Computed values

When BeGeP2 in I-42d is calculated with MACE-MPA-0 (machine-learned potential), the volume is 18 Å³/atom.
When Cd3HgS3Te in R3m is calculated with PET-OMAD-S (machine-learned potential), the elastic constant C44 is 13.00 GPa, the Voigt-Reuss-Hill Poisson ratio ν_VRH is 0.368, the aggregate compressional wave velocity VP is 3.540 km s⁻¹, the isotropic aggregate VS is 1.619 km s⁻¹ and the Debye characteristic temperature from elastic data is 180.9 K.
We ran HSE06 on the Nb-Ir-Sn compound Nb₆IrSn in Pm3̄ and found that its calculated energy band gap is 0.0 eV.
We ran rVV10 on titanium indium silicide (Ti₂InSi) in P4/mmm (remark: doubtful) and found that its avg. Fermi velocity vF is 3.273 10⁵ m/s.
When C2 Ge3 La2 Si1 W4 in I4mm (under uniaxial strain of -0.8% in the [110] direction) is calculated with revTPSS, the density of electronic states g(E) within roughly 0.4 eV on either side of the Fermi level is 0.452 states/eV per atom.
We ran LDA on B6N5Sb in Pmm2 and found that its density of electronic states g(E) within roughly 0.4 eV on either side of the Fermi level is 0.110 states/eV per atom.
We ran HSE06 on ordered InP₀.₆Sb₀.₄ in R3m and found that its calculated energy band gap is 0.0 eV.
We ran HISS on sodium indium selenide (NaInSe₂) in P3̄m1 (-2% isotropic strain within the (0001) plane) and found that its calculated minimum direct band gap is 2.550 eV.
When the Ca-Ag-Au compound Ca₂Ag₃Au in R3̄m (lattice fixed to that of Ca₂Pd₃Au) is calculated with r²SCAN, the lowest zone-centre optic mode frequency (negative when imaginary) is 63.47 cm^-1.
When ordered GaSe₀.₅S₁.₅ in P1 is calculated with r²SCAN, the average nearest-neighbor distance around S (CN = 2) is 2.281 Å.
Experiment gives unstrained P1 Si1 (Cmc21) a volume of 20.64 Å³/atom (293 K, diffraction). When P1 Si1 in P3̄m1 (-2% isotropic strain within the (0001) plane) is calculated with PET-OMat-S+D3(BJ) (machine-learned potential), the volume is 19 Å³/atom.
When ZnIn2GeO6 in P-3m1 is calculated with r²SCAN+D3(BJ), the formation enthalpy is -1.4 eV/atom.
We ran HSE06 on TaVW4Mo2 in P-4m2 and found that its calculated energy band gap is 0.0 eV.
We ran TPSS on SrCa3Rh6Mg2 in R3m (remark: doubtful: it includes the strain energy of another functional's geometry) and found that its energy of mixing ΔE_mix (reference states: Ca₂Rh₃Mg and Sr₂Rh₃Mg, both in space group R3̄m) is 4.526 meV atom⁻¹.
When yttrium aluminum gallium nitride (Y₆AlGaN₂) in Fm3̄m is calculated with PET-OMat-S (machine-learned potential), the lowest zone-centre optic mode frequency (negative when imaginary) is 48.83 cm^-1.
We ran CAM-B3LYP+SOC on Bi1 Ca2 Cd2 P2 Sb1 Sr2 in Cm and found that its volume is 29 Å³/atom.
When MnCo2Al3 in P4/mmm is calculated with PET-OMat-S (machine-learned potential), the modulus of rigidity (Hill average) is 89.31 GPa, the Young's modulus (Voigt–Reuss–Hill average) is 225.4 GPa, the elastic constant C11 is 279.4 GPa, the elastic constant C12 is 101.7 GPa, the elastic constant C13 is 130.4 GPa and the elastic constant C33 is 170.3 GPa.
When ZnAlAsO in Pca21 is calculated with r²SCAN (remark: doubtful), the average electronic part of the relative permittivity is 7.425 and the directionally averaged long-wavelength refractive index is 2.725.
When the La-In-Ga compound La₃In₂Ga in P3̄m1 is calculated with optPBE-vdW, the volume is 30 Å³/atom.
When scandium indium yttrium nitride (Sc₂InYN₄) in P4mm is calculated with PET-OMAD-S+D3(BJ) (machine-learned potential) (remark: without LO-TO splitting), the ω_max(Γ) is 622 cm^-1.
We ran HSE06 on Hf1 O4 Si1 in I4₁/amd (under uniaxial strain of +1% in the [001] direction) and found that its lowest zone-centre optic mode frequency (negative when imaginary) is 148.9 cm^-1.
We ran r²SCAN+D3(BJ)-ATM on Ac2 H4 S2 Sr1 in I4/mmm and found that its lowest zone-centre optic mode frequency (negative when imaginary) is 59.39 cm^-1, its average electronic part of the relative permittivity is 5.170 and its directionally averaged long-wavelength refractive index is 2.274.
We ran HSE06 on Br1 Ca1 F1 in F4̄3m and found that its calculated energy band gap is 6.9 eV.
When zinc-blende Si₀.₅Ge₀.₅ in F4̄3m (+1.2% isotropic strain within the (110) plane) is calculated with GFN1-xTB (tight binding), the lowest zone-centre optic mode frequency (negative when imaginary) is 316.6 cm^-1.